First-principles data

## LuRh2PtB in P4/mmm
PET-OMat-S (machine-learned potential) results
cell volume per atom: 15 Å³/atom

## La4Hg3Zn in P4/mmm, at 8 GPa
MACE-MPA-0 (machine-learned potential) results
cell volume per atom: 26 Å³/atom

## Cd$_{8}$S$_{2}$Te$_{5}$Se in P1
HSE06 results
cell volume per atom: 32 Å³/atom

## Pd2AlSn3 in Pn-3m
PBEsol results
cell volume per atom: 21 Å³/atom

## TiZnSi in Cmcm
PET-OMAD-S (machine-learned potential) results
cell volume per atom: 14 Å³/atom

## VTe$_{2}$ in R3m
HSE06+D3(BJ) results
cell volume per atom: 23 Å³/atom
experiment: VTe2 (C2/m): volume 24.47 Å³/atom (diffraction)

## Zr$_{2}$PdNiCu$_{2}$In$_{2}$ in P-4m2
HSE12s results
cell volume per atom: 17 Å³/atom

## TiSi2-type TiGe$_{2}$, under biaxial strain of +1% in the (100) plane
r2SCAN results
cell volume per atom: 16 Å³/atom
experiment: unstrained TiGe2 (Fddd): volume 15.97 Å³/atom (diffraction)